First-principles data

According to rev-vdW-DF2, hexagonal ordered W0.5Mo0.5Se2 [P-6m2] has a theoretical E_g of 0.85 eV. In experiments on W0.5Mo0.5Se2 (monolayer, P63/mmc), the optical gap is 1.57 eV (monolayer, 300 K, photoluminescence). According to rVV10, hexagonal ordered W0.5Mo0.5Te2 [P-6m2] has a theoretical E_g of 0.73 eV. At the GW (G0W0@PBE) level, cubic ordered BaZr0.5Ti0.5O3 [Fm-3m] (under 10 GPa) shows a theoretical E_g of 3.87 eV. Experiment gives BaZr0.5Ti0.5O3 (alloy, Pm-3m) at ambient pressure a band gap of 3.3 eV (diffuse reflectance). According to GGA-PBE, trigonal Se [P3121] has a theoretical E_g of 0.95 eV. Experiment gives it a band gap of 1.8 eV (298 K). At the GGA-PBEsol level, HfVSi2 [Cmmm] shows a theoretical E_g of 0.00 eV. According to GGA-PBE, orthorhombic GaNbO4 [Cmmm] ((001) biaxial strain, ε = +0.5%) has a theoretical E_g of 1.58 eV. According to GGA-PBE, cubic Te [Pm-3m] ((001) biaxial strain, ε = +1%) has a theoretical E_g of 0.00 eV. Experiment gives unstrained Te (hexagonal, P3121) a band gap of 0.33 eV. At the r²SCAN level, hexagonal Nb2CGe [P63/mmc] (in the Nb2CIn lattice) shows a theoretical E_g of 0.00 eV. In experiments on unstrained Nb2CGe (P63/mmc), the band gap is 0 eV (a metal, no gap). At the rSCAN level, Ti2VSe3Te3 [P3m1] shows a theoretical E_g of 0.00 eV. According to LDA (VWN), tetragonal TiWRuCu [P4mm] (in the TiWAgCu lattice) has a theoretical E_g of 0.00 eV. According to GW (G0W0@LDA), cubic SrTiO3 (in the BaTiO3 lattice) has a theoretical E_g of 3.11 eV. When unstrained SrTiO3 (Pm-3m) is measured, the band gap is 3.2 eV (298 K). According to TASK, InGaAs2 [P3m1] has a theoretical E_g of 0.74 eV. Experiment gives Ga0.5In0.5As (alloy, F-43m) a band gap of 0.72 eV (polycrystal, 300 K, direct, n = 5e16 to 2.5e18 cm-3, photoconductivity). According to WC, orthorhombic Sc6InN7 [Immm] (under 12 GPa) has a theoretical E_g of 0.23 eV. At the GW (G0W0@PBE) level, Al3P2As [P3m1] shows a theoretical E_g of 1.98 eV. According to DFT-LDA, rhombohedral AgGaO2 [R3m] has a theoretical E_g of 0.00 eV. As measured, AgGaO2 (α, delafossite, R-3m) has a band gap of 2.38 eV. At the HSE level, rhombohedral In7PAs6 [R3] ((11-20) biaxial strain, ε = -1.5%) shows a theoretical E_g of 0.62 eV. At the WC level, cubic Co [Fm-3m] (+1.5% strain along [111], no Poisson relaxation) shows a theoretical E_g of 0.00 eV. As measured, unstrained Co (A1, Fm-3m) has a band gap of 0 eV (metallic, no gap). According to GW (G0W0@PBE), tetragonal ordered KCl0.5I0.5 [P4/mmm] (under 1 GPa) has a theoretical E_g of 5.32 eV. At the r²SCAN level, trigonal Cd4Mg2S5Te [P3m1] shows a theoretical E_g of 0.75 eV. At the GW (G0W0@PBE) level, rhombohedral Bi2S3 [R-3m] ((0001) biaxial strain, ε = +1.5%) shows a theoretical E_g of 1.00 eV. Experiment gives unstrained Bi2S3 (phase not stated) a band gap of 1.3 eV (direct, approximate). At the HSE06@PBE level, orthorhombic Ca4PSbO [Cmcm] (Amm2 site ordering, fraction of unlike pairs = 78%) shows a theoretical E_g of 1.92 eV. According to GGA-PBE, orthorhombic HfTa3Si4 [Pmm2] (under 2.5 GPa) has a theoretical E_g of 0.00 eV. According to GGA-PBEsol, trigonal ordered Cd0.5Hg0.5Te0.875Se0.125 [P3m1] ((10-10) biaxial strain, ε = +2.4%) has a theoretical E_g of 0.00 eV. According to rSCAN, cubic LaAlO3 [Pm-3m] has a theoretical E_g of 3.95 eV. When LaAlO3 (amorphous) is measured, the band gap is 5.6 eV.